Calculated properties

According to LDA, C$_{6}$H$_{6}$O$_{7}$ (P2$_{1}$2$_{1}$2$_{1}$) (at 1.5 GPa) has a harmonic average of the effective mass of holes over crystal directions of 7.569 m_0. At the r²SCAN level, CdPbTe$_{2}$ (cadmium lead telluride) (P4/mmm) shows an E$_{form}$ of -0.42 eV per atom. At the LDA level, CrSb$_{2}$ (chromium antimonide) (Pnn2) (-1% uniaxial strain along [100]) shows a calculated bandgap of 0.00 eV. Experimentally, unstrained CrSb2 (Pnnm) has a band gap of 0.1 eV (single crystal, activated resistivity). According to r²SCAN, In3S4 (Fd-3m) (-2% biaxial strain in the (001) plane) has a ρ of 4.703 g/cm3, a mean distance to the closest neighbouring atom of 2.576 Å, a shortest S nearest-neighbour distance of 2.546 Å, a largest S–ligand distance in the first coordination shell of 2.699 Å and an out-of-plane strain normal to (001) of 2.969 %. At the rev-vdW-DF2 level, Y3PtCd2 (P-3m1) shows a density of electronic states g(E) within roughly 0.2 eV on either side of the Fermi level of 0.633 states/eV per atom. At the HSE level, HfTiFe$_{3}$Sb$_{2}$ (hafnium titanium iron antimonide) (R3m) shows a calculated min. direct gap of 1.831 eV and a median optical transition energy E$_{med}$ of 3.769 eV. According to r²SCAN, Fe7Ni (P2/m) (remark: doubtful: it includes the strain energy of another functional's geometry) has an E$_{form}$ of -0.01 eV per atom. According to DD-r²SCANH, Mg2YSbO6 (R3) has a calculated bandgap of 6.67 eV. According to r²SCAN, HfMnCoSn intermetallic (F$\bar{4}$3m) (on the lattice of TiMnCoSn) (remark: doubtful: the run may have ended in a false, metastable or unconverged electronic or spin state) has a total magnetic moment per atom of 0.91 μB per atom. At the RS-DDH level, C$_{4}$H$_{9}$NO$_{4}$Te (Pc) shows a calculated bandgap of 6.03 eV. According to HSE06+BSE, La2Y3LuO9 (P3m1) (-0.8% biaxial strain in the (10-10) plane) has a refractive index at 589 nm including excitonic effects of 2.149. At the r²SCAN level, LiMnBi intermetallic (P4/nmm) (remark: not the ground state) shows a total magnetic moment per atom of 1.64 μB per atom. According to TASK, Ti$_{3}$Nb$_{3}$CN$_{5}$ (P3m1) has a density of electronic states g(E) within roughly 0.4 eV on either side of the Fermi level of 0.426 states/eV per atom. According to HSE, BaSr$_{2}$GaO$_{4}$F (I4/mcm) has an atomic volume of 15.2 A^3/atom. According to MACE-MPA-0 (machine-learned potential), HfZrCuAuSn$_{4}$ (Pmm2) (remark: without LO-TO splitting) has an ω$_{max}$(Γ) of 177 cm-1. At the MS-B86bl level, YNiAlGa (Cmc21) shows an atomic volume of 17.6 A^3/atom. According to GGA-PBEsol, Rb$_{2}$K$_{2}$ZnP$_{2}$ (rubidium potassium zinc phosphide) (R$\bar{3}$m) has a calculated min. direct gap of 1.054 eV. At the r²SCAN level, TiNbInC (titanium niobium indium carbide) (P$\bar{3}$m1) (on the lattice of HfNbInC) shows a bulk modulus of 102 GPa. At the PET-OMat-S (machine-learned potential) level, ZrNb$_{2}$SiC$_{4}$ (R3m) shows an atomic volume of 11.1 A^3/atom. At the r²SCAN level, Ta4AlGe (I422) shows a density of electronic states g(E) within roughly 0.2 eV on either side of the Fermi level of 0.550 states/eV per atom. At the GW (G₀W₀@HSE06) level, SnBrI (Pnma) shows a calculated bandgap of 3.61 eV. According to LDA, CuO (copper oxide) (P6$_{3}$mc) has a density of electronic states g(E) within roughly 0.2 eV on either side of the Fermi level of 1.186 states/eV per atom. According to GGA-PBEsol, UBi2O6 (P-3m1) (+3% biaxial strain in the (0001) plane, other dimensions held) has a min. optical phonon freq. at Γ (imag. as negative) of 53.44 cm-1, a relative permittivity ε$_{r}$ (electronic contribution, averaged over directions) of 7.872, a long-wavelength refractive index n$_{∞}$ averaged over polarisation directions of 2.806 and a birefringence n$_{∥}$ − n$_{⊥}$ relative to the optic axis of -0.086. At the BEEF-vdW level, C3ClBrTe3 (P21/c) (at 4 GPa) shows an atomic volume of 23.3 A^3/atom. At the mBEEF level, Ti$_{5}$Cu$_{3}$Pt$_{2}$ intermetallic (P3m1) (remark: doubtful: it includes the strain energy of another functional's geometry) shows an E$_{form}$ of -0.14 eV per atom. According to HSE, MgBi$_{2}$O$_{4}$ (magnesium bismuth oxide) (C2/m) (at 3 GPa) has an atomic volume of 13.8 A^3/atom. According to LDA, ZnSnF$_{6}$ (zinc tin fluoride) (R$\bar{3}$) has a calculated bandgap of 3.58 eV. According to LDA, Na$_{3}$BiSe$_{4}$ (sodium bismuth selenide) (Cmmm) has a density of electronic states g(E) within roughly 0.2 eV on either side of the Fermi level of 0.428 states/eV per atom. At the PBEsol+SOC level, MnRh$_{2}$Al intermetallic (P4/mmm) shows a density of electronic states g(E) within roughly 0.2 eV on either side of the Fermi level of 0.463 states/eV per atom, a highest spin moment of any atom of 3.401 μ_B and a magnitude of the largest atomic orbital magnetic moment of 0.029 μ_B. At the PET-OMat-S (machine-learned potential) level, MnAu$_{8}$Cu$_{2}$ intermetallic (C2/m) (+0.75% biaxial strain in the (100) plane) shows a strain energy E$_{s}$ of 0.457 meV/atom and an average in-plane normal stress (+ tensile, − compressive) of 0.587 GPa. At the HSE level, Ag$_{5}$Al$_{3}$ intermetallic (P3m1) (remark: doubtful) shows a density of electronic states g(E) within roughly 0.2 eV on either side of the Fermi level of 0.213 states/eV per atom. According to r²SCAN, Y$_{6}$NbSe$_{12}$ (yttrium niobium selenide) (R$\bar{3}$) (-3% biaxial strain in the (0001) plane) has an out-of-plane strain normal to (0001) of 3.318 %.